First-principles data

NbSi2C3 in I-4m2, no. 119 was studied in PET-OMat-S (machine-learned potential), where its formation energy equals 0.1 eV per atom.

Ta2VC3 in P-3m1 (-2.4% uniaxial strain along [0001]) was studied in MACE-MPA-0 (machine-learned potential), where its strain energy equals 8.238 meV/atom and its applied uniaxial stress (σ > 0 for tension) equals -10.42 GPa.

ordered Ga0.5Al0.5P0.75As0.25 in Amm2, no. 38 (+1.8% shear strain between [001] and [010]) was studied in PBEsol, where its ε(0) equals 12.

Sb4Se3SI4 in Pm, no. 6 (+2% uniaxial strain along [100]) was studied in PET-OMAD-S+D3(BJ) (machine-learned potential), where its atomic volume equals 28 Å3/atom.

ZrCoAs in P-42m, no. 111 was studied in LDA (remark: doubtful: it includes the strain energy of another functional's geometry), where its formation energy equals -0.5 eV per atom.

Within optB86b-vdW, VWGe2Si2 in P4/mmm, no. 123 (+2% biaxial strain in the (001) plane) is found to have a mean density of states in a window of roughly ±0.2 eV centred on E_F of 0.374 states/eV per atom, a strain energy of 12.82 meV/atom and a ⟨σ_∥⟩ (tension positive) of 7.106 GPa.

Within LDA+SOC, ordered W0.5Mo0.5S2 in P-6m2, no. 187 is found to have an atomic volume of 17 Å3/atom.

Within r2SCAN, ZrHf2Si2Ge in Cmmm, no. 65 (at 15 GPa) is found to have an atomic volume of 16 Å3/atom.

La4InSnGe4 in P4/m, no. 83 was studied in SevenNet-0 (machine-learned potential), where its elastic constant C44 equals 24.38 GPa.

Na3As-type Rb3As in P63/mmc, no. 194 (+2% biaxial strain in the (0001) plane, other dimensions held) was studied in PBE (remark: without LO-TO splitting), where its top zone-centre optical mode equals 96 cm⁻¹.

Within MACE-MPA-0 (machine-learned potential), GdScO3 in P3m1, no. 156 (remark: without LO-TO splitting) is found to have a top zone-centre optical mode of 532 cm⁻¹. In experiments on GdScO3 (Pnma), the highest zone-centre phonon is 669 cm⁻¹ (single crystal, polarized Raman scattering at room temperature).

ordered CdSe0.5S0.5 in P-4m2, no. 115 (+0.75% biaxial strain in the (001) plane) was studied in PBE, where its computed bandgap energy equals 0.7 eV.

ZrSnS4 in P2/m, no. 10 (+2% uniaxial strain along [001], other dimensions held) was studied in PET-OMAD-S+D3(BJ) (machine-learned potential) (remark: without LO-TO splitting), where its top zone-centre optical mode equals 332 cm⁻¹.

Within r2SCAN, B2 TaRu in Pm-3m is found to have an atomic volume of 16 Å3/atom. When it is measured, the volume is 16.19 Å³/atom (diffraction).

NaCl-type LuN (-0.8% biaxial strain in the (001) plane) was studied in LDA, where its mean density of states in a window of roughly ±0.2 eV centred on E_F equals 0.054 states/eV per atom, its strain energy equals 2.832 meV/atom and its ⟨σ_∥⟩ (tension positive) equals -4.098 GPa.

Within revTPSS, La2NiZnSb4 in P-4m2 (-2.4% biaxial strain in the (110) plane) is found to have a mean density of states in a window of roughly ±0.2 eV centred on E_F of 0.303 states/eV per atom.

Within r2SCAN, PtAu in P-6m2, no. 187 (+1.5% biaxial strain in the (0001) plane) is found to have an atomic volume of 17 Å3/atom.

Within r²SCANh, anatase TiO2 in I41/amd is found to have a computed direct band gap of 3.687 eV. Measurements on it find a smallest direct gap of 3.5 eV (anatase).

InAgO in P-42m was studied in AM05, where its mean density of states in a window of roughly ±0.4 eV centred on E_F equals 0.210 states/eV per atom.

Within PET-OMat-S (machine-learned potential), TiWO5 in Pm, no. 6 is found to have a softest optical mode frequency at q = 0 (negative if unstable) of -367.0 cm⁻¹.

Within PBE, ordered Ba0.5Sr0.5RuO3 in Imm2, no. 44 is found to have a mean density of states in a window of roughly ±0.2 eV centred on E_F of 0.384 states/eV per atom, a spin polarization ratio near the Fermi energy of -41.96 % and a largest local magnetic moment (spin contribution) of 1.331 μ_B.

Within LDA, Ag6InSn in P4/mmm, no. 123 (-4.5% biaxial strain in the (001) plane) is found to have a mean density of states in a window of roughly ±0.2 eV centred on E_F of 0.292 states/eV per atom.

Sr4MnO6 in R-3c, no. 167 was studied in r2SCAN, where its largest local magnetic moment (spin contribution) equals 2.910 μ_B.

Within PBE, Pd5SiSn in R3m, no. 160 (at 12 GPa) is found to have an atomic volume of 15 Å3/atom.